tetragonal stannic fluoride (I4/mmm, no. 139), 2D form, 3 layers by PBE+D3(BJ) => cleavage energy Ecl 0.31 J/m^2
chalcopyrite zinc tin diphosphide, (110) surface plane, 6.0 Å film by PBE => surface energy 0.76 J/m^2
Sc2AlN3 (P-3m1) by HSE06 => calculated maximum gap around the Fermi energy 1.440 eV, calculated HOMO-LUMO energy gap ΔEHL 1.440 eV
CsCl-type CsH (Pm-3m), (110) surface, 10.9 Å film by PBEsol (remark: doubtful: it includes the strain energy of another functional's geometry) => surface energy 0.19 J/m^2
trigonal ZnI2O6 (P3, no. 143) by PBE+D3(BJ) => unit-cell parameter a 5.604 Å, calculated density 5.361 g/cc [measured: ZnI2O6 (phase not stated): density 5.063 g/cm³ (278 K)]
rhombohedral TiHfCN (R3m, no. 160), neutral missing Ti atom (VTi), 28-atom cell by optB88-vdW => density of states N(E) averaged over approximately EF ± 0.4 eV 0.195 states/eV per atom
In6SbAs4P (Cm) by SevenNet-0 (machine-learned potential) => θD from elastic constants 183.9 K
tetragonal BaNiS2 (P4/nmm, no. 129), (100) surface plane, 8.7 Å film by PBE => density of states N(E) averaged over approximately EF ± 0.2 eV 0.681 states/eV per atom
C (Fd-3m), Al substituting for C, 1 in 54 by r2SCAN => unit-cell parameter a 3.603 Å, ⟨dNN⟩ (dopant site, 4-fold coordination) 1.780 Å, atomic volume change ΔΩ/Ω0 3.411 %
Zr3Ge3N8 (C2), neutral Ge vacancy (site 2 of 2), 28-atom cell, from the pure elements by vdW-DF-C09 (remark: doubtful: it includes the strain energy of another functional's geometry) => E_form 4.62 eV
zinc-blende TiC (F-43m) by PET-OMAD-S (machine-learned potential) => formation energy from the elements -0.12 eV/atom [measured: TiC (Fm-3m): formation enthalpy -183.7 kJ/mol (298 K, composition close to stoichiometric)]
W2MoS3Se3 (Cm) by PET-OMat-S+D3(BJ) (machine-learned potential) => volume 18.7 Å³ per atom
PbCrO4 (Cmmm), (010) surface, 13.4 Å film by PBEsol => density of states N(E) averaged over approximately EF ± 0.2 eV 0.419 states/eV per atom, spin polarization near the Fermi level 86.50 %, largest atomic spin magnetic moment 1.674 μ_B
HfTiO4 (P21), (001) surface, 15.1 Å film by LDA => conduction band minimum below the vacuum level 2.29 eV
β-indium(II) selenide (P63/mmc, no. 194), 2D form, 1 layer by HSE06@PBE => ionization potential (IP) 6.45 eV
FeSi-type OsSi (P213), neutral Os-on-Si antisite, 32-atom cell, Si-rich by PET-OMat-S (machine-learned potential) => E_form 3.84 eV
Cs (Im-3m) by PBEsol => unit-cell parameter a 6.001 Å, calculated density 2.042 g/cc, mean distance to the closest neighbouring atom 5.197 Å, mean nearest-neighbour (NN) distance of cesium for a coordination number of 8 5.197 Å [measured: a = 6.05 Å (50 K), density 1.9 g/cm³ (bcc, 293 K)]
hexagonal TaWS4 (P-6m2, no. 187), neutral missing S atom (VS) (next to 3 W), 24-atom cell by LDA => density of states N(E) averaged over approximately EF ± 0.4 eV 0.393 states/eV per atom
orthorhombic platinum digermanide (Pnnm, no. 58), (010) surface plane, 12.6 Å film by rSCAN => density of states N(E) averaged over approximately EF ± 0.2 eV 0.425 states/eV per atom
trigonal Ba3ZrNb2O9 (P-3m1, no. 164), Nb-site Bi (BiNb), 16.7% Bi by PBEsol => unit-cell parameter a 5.882 Å, unit-cell edge length c 7.174 Å, ⟨dNN⟩ (dopant site, 6-fold coordination) 2.263 Å, atomic volume change ΔΩ/Ω0 3.377 %
Ti3Ag (P63/mmc), neutral N interstitial, 24-atom cell, Ag-rich by PBEsol => E_form -4.49 eV
orthorhombic IrSbS (Pmn21, no. 31), (100) surface plane, 3.8 Å film by LDA => calculated minimum direct energy gap 0.485 eV
rhombohedral ScGa3O6 (R3, no. 146) by SevenNet-l3i5 (machine-learned potential) => polycrystalline shear modulus in the Voigt-Reuss-Hill approximation 73.38 GPa, modulus of elasticity (Hill average) 194.1 GPa, elastic modulus C11 314.9 GPa, elastic modulus C12 156.6 GPa, elastic modulus C13 110.3 GPa, elastic modulus C33 272.4 GPa
rock-salt CdS (Fm-3m), (110) surface, 13.3 Å film by HSE06 => conduction band minimum below the vacuum level 4.79 eV [measured: CdS (P63mc): electron affinity 4.5 eV (approximate value)]